- orthorhombic Ti8SiGeC4S2 (Imm2, no. 44), at 16 GPa: GGA-PBEsol theoretical band gap 0.00 eV
- orthorhombic Sc6Ru3Au2 (Immm, no. 71): LDA theoretical band gap 0.00 eV
- tetragonal CaBaTi2O6 (P4mm, no. 99): r²SCAN+rVV10 hole mass (harmonic mean over directions) 1.401 m_e
- cubic chromic iodide (Pm-3m, no. 221): r²SCAN magnetic moment 0.75 μB/atom [measured: CrI3 (hexagonal): saturation moment per atom 0.775 μB]
- RbVBr6 (F-43m), on the lattice of CsVBr6: HSE mean distance to the nearest neighbour 2.601 Å, mean distance from the Rb site to its 12 nearest neighbours 3.854 Å
- tetragonal iron trigallide (P42/mnm, no. 136), +1.5% uniaxial strain along [100]: r²SCAN volume 15.6 Å³/atom [measured: unstrained FeGa3 (P42/mnm): volume 16.07 Å³/atom (diffraction)]
- triclinic Cd3Hg5O8 (P1, no. 1), at 4 GPa: LDA theoretical band gap 0.58 eV
- orthorhombic bismuth(III) fluoride (Cmcm, no. 63): r²SCAN+D3(BJ) median energy of the optical transitions 8.641 eV
- rhombohedral PbSrAsBr (R3m, no. 160): r²SCAN+rVV10 formation energy -1.39 eV/atom
- tetragonal Ba3Gd2Se6 (I4/mmm, no. 139): MACE-MPA-0 (machine-learned potential) formation energy -1.87 eV/atom
- tetragonal HgSnSTe (I-4m2, no. 119): SG4 reflectance at 589 nm 60.37 %, refractive index at 589 nm 3.749, extinction coefficient at 589 nm 3.910, refractive index at 193 nm 1.311, extinction coefficient at 193 nm 1.801
- monoclinic Li4SnSiS6 (Cm, no. 8): GAM (remark: doubtful) electron effective mass 0.46 m_e